crystal  symmetry  system  experiment  functional  remark  result
Sc6GaN7  No. 166  -  -  optB86b-vdW  doubtful: the gap is so narrow that the bands may be inverted  electron effective mass m* 0.28 m₀
breithauptite (NiSb)  P63/mmc  -1% biaxial strain in the (0001) plane  unstrained NiSb (NiAs type (B8), P63/mmc): a = 3.942, c = 5.155 Å (50 at.% Sb); unstrained NiSb (hexagonal, P63/mmc): density = 8.74 g/cm³ (298 K)  DFT-r2SCAN  -  cell length a 3.887 Å; unit-cell parameter c 5.174 Å; volumetric mass density 8.854 g/cc; average nearest-neighbor distance ⟨dNN⟩ 2.588 Å; minimum first-shell distance around Ni 2.587 Å; maximum first-shell bond length around nickel 2.590 Å
SnGe3O8  No. 65  [010] axis strained uniaxially by +1.2%  -  rigid-ion Morse (force field)  -  strain energy Es 1.901 meV per atom; uniaxial stress (tension positive) 5.054 GPa
manganese iodide (MnI2)  -  isolated sheet, at the lattice parameters of CrI2  -  DFT-PBE  -  average nearest-neighbor distance ⟨dNN⟩ 2.855 Å; distance between the outermost atomic planes 3.265 Å; mean Mn-site bond distance (CN = 4) 2.855 Å
Ti2CuAl  No. 47  at the lattice parameters of Mn2CuAl  -  RPBE  -  mean density of states in a window of roughly ±0.2 eV centred on EF 0.948 states/eV per atom; Fermi-surface average of vF 2.929 10⁵ m/s
AuGaI4  No. 12  pressurized to 3 GPa  -  PET-MAD-S 1.6+D3(BJ) (machine-learned potential)  -  average volume per atom 30.0 A^3/atom
CsCu2Br3  No. 63  biaxial ε∥ = -1.2%, (001) plane  unstrained CsCu2Br3 (Cmcm): volume = 29.52 Å³/atom (diffraction)  DFT-PBE  -  average volume per atom 32.0 A^3/atom
K2Ni2Nb4O13  C2/m  -  -  DFT-r2SCAN  -  total magnetic moment per atom 0.19 μB per atom
In2GaAl2P5  No. 8  biaxial ε∥ = -2%, (001) plane  -  DFT-PBE  -  cell length a 13.04 Å; b-axis lattice constant 3.933 Å; unit-cell parameter c 9.880 Å; volumetric mass density 3.772 g/cc; average nearest-neighbor distance ⟨dNN⟩ 2.401 Å; minimum first-shell distance around Al 2.353 Å
Mo4S7Se  No. 8  biaxial ε∥ = +1.6%, (100) plane  -  r2SCAN+D3(BJ)  -  maximum first-shell bond length around selenium 2.531 Å; strain perpendicular to the (100) plane -0.607 %
Ca3ZrCAs2  P-6m2  -  -  DFT-PBEsol  -  cell length a 4.135 Å; unit-cell parameter c 11.21 Å; volumetric mass density 3.735 g/cc; average nearest-neighbor distance ⟨dNN⟩ 2.610 Å
CdI2-type nickel dioxide  -  biaxial ε∥ = +1.5%, (0001) plane  -  r2SCAN+rVV10  -  average volume per atom 9.8 A^3/atom
Al4TeSe2S  P3m1  -1.6% uniaxial strain along [1-100]  -  HSE06@PBE  -  theoretical electronic band gap 0.87 eV
SnGe2TeS2Se3  -  isolated sheet, at the lattice parameters of SnPt2TeS2Se3  -  DFT-PBEsol  doubtful  WF 5.65 eV
Fe2Se3O9  P63/m  -  -  DFT-PBEsol  not the ground state  total magnetic moment per atom 0.71 μB per atom
MoNb7N8  Pmmm  -  -  DFT-PBEsol  -  enthalpy of formation -1.09 eV/atom
SrPbSi2O6  No. 123  -  -  MACE-MPA-0 (machine-learned potential)  -  modulus of rigidity (Hill average) 110.1 GPa; Young's modulus (Voigt–Reuss–Hill average) 272.1 GPa; elastic stiffness constant C11 231.7 GPa; elastic stiffness constant C12 139.2 GPa; elastic stiffness constant C13 142.5 GPa; elastic stiffness constant C33 230.5 GPa
anatase-type tin dioxide  -  -  SnO2 (P42/mnm): refractive index = 2.1; SnO2 (rutile, P42/mnm): electronic permittivity = 4 (directional average)  DFT-PBE  -  lowest zone-center optical phonon frequency (negative if imaginary) 139.8 1/cm; average high-frequency dielectric constant 4.301; polarization-averaged long-wavelength refractive index 2.074
Hf2N2O  No. 8  -  -  DFT-PBEsol  -  minimum first-shell distance around Hf 2.031 Å; maximum first-shell bond length around hafnium 2.662 Å
Ge2N2O  Cmc21  -2% biaxial strain in the (010) plane  unstrained Ge2N2O (Cmc21): volume = 13.68 Å³/atom (diffraction)  DFT-PBE  -  average volume per atom 13.9 A^3/atom
W2MoO9  No. 65  biaxial ε∥ = +2%, (010) plane  -  DFT-PBEsol  -  theoretical direct band gap 0.899 eV
NbSi2  Fm-3m  -  NbSi2 (P6222): formation enthalpy = -32.1 kcal/mol (298 K)  DFT-PBE  -  enthalpy of formation 0.34 eV/atom
TaNbP2  P-6  -  -  rSCAN  -  mean density of states in a window of roughly ±0.4 eV centred on EF 0.366 states/eV per atom
Ba2RuSnO6  No. 123  -  -  DFT-PBE  -  mean density of states in a window of roughly ±0.2 eV centred on EF 0.379 states/eV per atom; spin polarization near EF 10.56 %; maximum atom-resolved spin moment 0.856 μ_B
Hf3Mo3C2N4  No. 156  -  -  PET-MAD-S 1.6 (machine-learned potential)  -  modulus of rigidity (Hill average) 160.9 GPa; Young's modulus (Voigt–Reuss–Hill average) 401.1 GPa; elastic stiffness constant C11 421.6 GPa; elastic stiffness constant C12 122.7 GPa; elastic stiffness constant C13 193.1 GPa; elastic stiffness constant C33 561.3 GPa
SnHfSiO6  No. 3  pressurized to 4.5 GPa  -  SevenNet-l3i5 (machine-learned potential)  -  average volume per atom 19.1 A^3/atom
Zn3SSe2  P3m1  -0.5% uniaxial strain along [1-100]  -  GLLB-SC  -  direction-averaged hole mass mh (harmonic mean) 0.319 m₀
β-NiZn  No. 221  uniaxially strained by -3.6% along [001], zero transverse strain  -  MACE-MPA-0 (machine-learned potential)  -  lowest zone-center optical phonon frequency (negative if imaginary) 229.7 1/cm
ZrMoN2  R-3m  +3% uniaxial strain along [1-100]  -  DFT (LDA)  -  theoretical electronic band gap 0.00 eV
InGa3Al2N6  No. 8  -  -  RPBE  -  direction-averaged hole mass mh (harmonic mean) 0.617 m₀
Bi2FeAlO6  No. 12  -  -  SevenNet-0 (machine-learned potential)  without LO-TO splitting  highest Γ-point phonon frequency 641 1/cm
W3MoGeSi7  No. 8  -  -  PET-MAD-S 1.6 (machine-learned potential)  -  compression modulus 196 GPa